DFT results

## Ag2S in Cmcm, -1.5% biaxial strain in the (001) plane
RPBE results
calculated smallest valence-to-conduction band gap at the same k-point: 1.252 eV
experimental value: unstrained Ag2S (α, P21/c): band gap = 0.9 eV (bulk, approximate value)

## Al2GaIn9Se9Te3 in P31m, (0001) in-plane biaxial strain of +2%
B3LYP results
calculated smallest valence-to-conduction band gap at the same k-point: 1.180 eV

## ordered InSe0.5S0.5, nanosheet, isotropic in-plane strain of -1.2%
HSE06@PBE results
calculated smallest valence-to-conduction band gap at the same k-point: 2.750 eV

## w-BN in P63mc, -0.75% biaxial strain in the (0001) plane
GW (G₀W₀@PBE) results
calculated smallest valence-to-conduction band gap at the same k-point: 10.34 eV
experimental value: BN (hexagonal (h-BN), P63/mmc): smallest direct gap = 6.45 eV (film, doped, 300 K, photocurrent excitation spectroscopy)

## O6Pb2SnTi in Pmm2
DFT (LDA) results
calculated smallest valence-to-conduction band gap at the same k-point: 2.145 eV

## AsGa6P5 in Cm
WC results
calculated smallest valence-to-conduction band gap at the same k-point: 1.016 eV

## ordered Ba0.5Sr0.5PbO3 in Imm2, applied [100]–[010] shear of +1.5%
PBE0@PBE results
calculated smallest valence-to-conduction band gap at the same k-point: 1.458 eV

## ordered CsSnCl1.5Br1.5 in Pmm2
HSE06@PBE results
calculated smallest valence-to-conduction band gap at the same k-point: 1.339 eV
experimental value: CsSnCl1.5Br1.5 (alloy, Pm-3m): band gap = 2.26 eV (diffuse reflectance)

## antifluorite Li2S in Fm-3m, (110) in-plane biaxial strain of +1.2%
PBE0@PBE results
calculated smallest valence-to-conduction band gap at the same k-point: 5.810 eV

## Cd3ZnS2Se2 in Cmm2
HSE06@PBE results
calculated smallest valence-to-conduction band gap at the same k-point: 1.817 eV

## CdCoF6Li in P-31c, NSP calculation
DFT-PBEsol results
calculated smallest valence-to-conduction band gap at the same k-point: 1.115 eV

## ordered Mg0.375Cd0.25Zn0.375Te in Cmm2
GLLB-SC results
calculated smallest valence-to-conduction band gap at the same k-point: 2.452 eV